Simulation summary

## Ti3Sn (Pm-3m)
r2SCAN results
isotropic Poisson ratio (VRH): 0.323

## W3Al (Pm-3n)
PBEsol results
isotropic Poisson ratio (VRH): 0.262
isotropic aggregate VP: 5.460 km/s
vt (polycrystal): 3.102 km/s
θD^el: 414.5 K

## B1 ScP
PBE results
isotropic Poisson ratio (VRH): 0.232
isotropic aggregate VP: 7.376 km/s
vt (polycrystal): 4.358 km/s
θD^el: 540.9 K

## rock-salt PbTe (Fm-3m, cubic)
PBEsol results
isotropic Poisson ratio (VRH): 0.246
isotropic aggregate VP: 3.134 km/s
vt (polycrystal): 1.818 km/s
θD^el: 186.7 K
observed: Poisson's ratio = 0.256 (isotropic average of measured elastic constants), longitudinal speed of sound = 2900 m/s (NaCl type), transverse speed of sound = 1610 m/s, or 1.61 km/s (300 K, ultrasonic pulse-echo), Debye temperature = 130 K (calorimetric)

## half-Heusler BiNiLu (F-43m, cubic)
r2SCAN results
isotropic Poisson ratio (VRH): 0.241
isotropic aggregate VP: 3.887 km/s
vt (polycrystal): 2.270 km/s
θD^el: 269.6 K

## cubic perovskite SnPbO₃
rVV10 results
isotropic Poisson ratio (VRH): 0.269
isotropic aggregate VP: 5.433 km/s
vt (polycrystal): 3.053 km/s
θD^el: 418.2 K

## rock-salt PbSe (Fm-3m)
r2SCAN results
isotropic Poisson ratio (VRH): 0.260
isotropic aggregate VP: 3.361 km/s
vt (polycrystal): 1.915 km/s
θD^el: 205.1 K
observed: Poisson's ratio = 0.28, longitudinal speed of sound = 3220 m/s, or 3.22 km/s (NaCl type), transverse speed of sound = 1750 m/s (300 K, ultrasonic pulse-echo), Debye temperature = 138 K (cubic, single crystal)

## CaTe₂ (calcium telluride) (Pa-3, cubic)
PBE results
isotropic Poisson ratio (VRH): 0.345
isotropic aggregate VP: 3.077 km/s
vt (polycrystal): 1.495 km/s
θD^el: 150.6 K

## diamond-cubic Ge (Fd-3m)
r2SCAN results
isotropic Poisson ratio (VRH): 0.198
empirically estimated Vickers hardness: 8.275 GPa
isotropic aggregate VP: 5.253 km/s
vt (polycrystal): 3.224 km/s
θD^el: 373.2 K
observed: Poisson's ratio = 0.28, microindentation hardness = 7.8 GPa, longitudinal speed of sound = 5400 m/s (low frequency), transverse speed of sound = 3.1 km/s (293 K), Debye temperature = 374 K (pure)

## rock-salt CaO (Fm-3m, cubic)
r2SCAN+D3(BJ) results
isotropic Poisson ratio (VRH): 0.215
isotropic aggregate VP: 8.300 km/s
vt (polycrystal): 5.001 km/s
θD^el: 687.7 K
observed: Poisson's ratio = 0.21 (polycrystal, 298 K), longitudinal speed of sound = 8.12 km/s (298 K), transverse speed of sound = 4.932 km/s (rock salt, 298 K, Hill average of single-crystal constants, ultrasonic pulse), Debye temperature = 674.4 K (rock salt, single crystal, 298 K, from elastic constants, Hill average from single-crystal constants)

## C15 Ir₂Sc
r2SCAN results
isotropic Poisson ratio (VRH): 0.302
isotropic aggregate VP: 5.146 km/s
vt (polycrystal): 2.739 km/s
θD^el: 357.1 K

## modified-fluorite RuO₂
LDA results
isotropic Poisson ratio (VRH): 0.285
isotropic aggregate VP: 8.444 km/s
vt (polycrystal): 4.628 km/s
θD^el: 734.0 K
observed: RuO2 (P42/mnm): Debye temperature = 650 K (calorimetric, heat capacity at 0.54-10 K)

## vacancy-ordered double perovskite Cs2WCl6 (Fm-3m)
PBE results
isotropic Poisson ratio (VRH): 0.294
isotropic aggregate VP: 1.974 km/s
vt (polycrystal): 1.067 km/s
θD^el: 111.0 K

## cubic BaSnO3 (Pm-3m)
PBEsol results
remark: doubtful: two programs disagree under PBEsol
isotropic Poisson ratio (VRH): 0.237
isotropic aggregate VP: 6.229 km/s
observed: Poisson's ratio = 0.22 (cubic, ceramic), longitudinal speed of sound = 6373 m/s (cubic, ceramic, ultrasonic pulse-echo)

## rock-salt ScN (Fm-3m)
PBE results
isotropic Poisson ratio (VRH): 0.189
isotropic aggregate VP: 9.840 km/s
vt (polycrystal): 6.093 km/s
θD^el: 887.9 K
observed: Debye temperature = 721 K

## SnMg₄SiO₈ (F-43m, cubic)
r2SCAN results
isotropic Poisson ratio (VRH): 0.277
isotropic aggregate VP: 8.143 km/s
vt (polycrystal): 4.521 km/s
θD^el: 687.3 K

## ordered AlSb₀.₅As₀.₅ (P-4m2, tetragonal), using the Ga₂SbAs cell parameters
PBEsol results
remark: doubtful
isotropic Poisson ratio (VRH): 0.285

## Hf₃N₄ (hafnium nitride) (I-43d, cubic)
r2SCAN results
isotropic Poisson ratio (VRH): 0.400

## rock-salt TiC
LDA results
isotropic Poisson ratio (VRH): 0.215
isotropic aggregate VP: 10.31 km/s
vt (polycrystal): 6.211 km/s
θD^el: 957.5 K
observed: Poisson's ratio = 0.1908, longitudinal speed of sound = 10.12 km/s (ceramic, ultrasonic pulse-echo), transverse speed of sound = 6.1 km/s (ceramic, 96% dense, pulse-echo ultrasonic), Debye temperature = 841 K

## half-Heusler BiMgLi
vdW-DF-cx results
isotropic Poisson ratio (VRH): 0.218
isotropic aggregate VP: 3.468 km/s
vt (polycrystal): 2.082 km/s
θD^el: 230.1 K

## zinc-blende CdSe (F-43m, cubic)
optB86b-vdW results
isotropic Poisson ratio (VRH): 0.374
isotropic aggregate VP: 3.507 km/s
vt (polycrystal): 1.574 km/s
θD^el: 171.9 K
observed: CdSe (P63mc): Poisson's ratio = 0.37, longitudinal speed of sound = 3.63 km/s, transverse speed of sound = 1.54 km/s (300 K), Debye temperature = 181.7 K (at 0 K)

## Ge₃As₄ (P-43m, cubic)
PBE results
isotropic Poisson ratio (VRH): 0.253
isotropic aggregate VP: 4.070 km/s
vt (polycrystal): 2.342 km/s
θD^el: 267.8 K

## α-Sn (Fd-3m)
PBE results
isotropic Poisson ratio (VRH): 0.262
empirically estimated Vickers hardness: 3.062 GPa
isotropic aggregate VP: 3.424 km/s
vt (polycrystal): 1.946 km/s
θD^el: 193.6 K
observed: Debye temperature = 210 K (gray); Sn (I41/amd): Vickers hardness = 7 kgf/mm² (microhardness), longitudinal speed of sound = 3.32 km/s (polycrystal, 295 K), transverse speed of sound = 1.67 km/s (298 K); Sn (tetragonal, I41/amd): Poisson's ratio = 0.33 (298 K)

## B1 CsF
PBE results
isotropic Poisson ratio (VRH): 0.300
isotropic aggregate VP: 2.790 km/s
vt (polycrystal): 1.491 km/s
θD^el: 162.1 K
observed: Poisson's ratio = 0.323 (NaCl structure, polycrystal, 298 K, Voigt-Reuss-Hill average of single-crystal constants, from single-crystal elastic constants), Debye temperature = 245 K

## W-V compound WV₂ (Fd-3m, cubic), using the TaV₂ cell parameters
PBE results
isotropic Poisson ratio (VRH): 0.302
isotropic aggregate VP: 5.296 km/s
vt (polycrystal): 2.823 km/s
θD^el: 379.7 K

## cubic AlAs
optB86b-vdW results
isotropic Poisson ratio (VRH): 0.262
empirically estimated Vickers hardness: 5.977 GPa
isotropic aggregate VP: 5.807 km/s
vt (polycrystal): 3.299 km/s
θD^el: 382.5 K
observed: Poisson's ratio = 0.27, microindentation hardness = 5 GPa (sphalerite, 50 g load), longitudinal speed of sound = 5.7 km/s (approximate, derived from GaAs/AlAs superlattice line frequencies with elastic model, along growth axis, Raman folded acoustic phonons), Debye temperature = 417 K (sphalerite)

## cubic SrSnO3 (Pm-3m)
PBEsol results
isotropic Poisson ratio (VRH): 0.250
isotropic aggregate VP: 6.696 km/s
vt (polycrystal): 3.865 km/s
θD^el: 537.6 K

## AlSb (aluminum antimonide) (F-43m, cubic), using the GaSb cell parameters
LDA results
isotropic Poisson ratio (VRH): 0.277
isotropic aggregate VP: 4.867 km/s
vt (polycrystal): 2.704 km/s
θD^el: 296.1 K
observed: unstrained AlSb (F-43m): Poisson's ratio = 0.268 (isotropic average of measured elastic constants), longitudinal speed of sound = 4.85 km/s (298 K), transverse speed of sound = 2.84 km/s, Debye temperature = 292 K (referred to 0 K)

## ordered Ge₀.₁₂₅Si₀.₈₇₅ (P-43m, cubic)
r2SCAN results
isotropic Poisson ratio (VRH): 0.210
empirically estimated Vickers hardness: 10.23 GPa
isotropic aggregate VP: 8.213 km/s
vt (polycrystal): 4.974 km/s
θD^el: 599.0 K

## Zr₃InN₄ (zirconium indium nitride) (Pm-3m, cubic)
r2SCAN results
isotropic Poisson ratio (VRH): 0.274
isotropic aggregate VP: 7.167 km/s
vt (polycrystal): 3.999 km/s
θD^el: 573.3 K

## γ-Si₃N₄
PBE results
isotropic Poisson ratio (VRH): 0.171
empirically estimated Vickers hardness: 37.41 GPa
isotropic aggregate VP: 12.58 km/s
vt (polycrystal): 7.927 km/s
θD^el: 1276 K
observed: Poisson's ratio = 0.28 (γ, 298 K), hardness = 35.3 GPa (cubic spinel (c-Si3N4, γ)), longitudinal speed of sound = 12.55 km/s (cubic spinel (gamma), ceramic, Brillouin scattering), transverse speed of sound = 7.84 km/s (cubic spinel (gamma), ceramic, Brillouin scattering); Si3N4 (amorphous): Debye temperature = 985 K

## B1 InN
LDA results
isotropic Poisson ratio (VRH): 0.248
isotropic aggregate VP: 6.146 km/s
vt (polycrystal): 3.557 km/s
θD^el: 507.4 K
observed: InN (wurtzite, P63mc): Debye temperature = 660 K (calorimetric, calorimetry)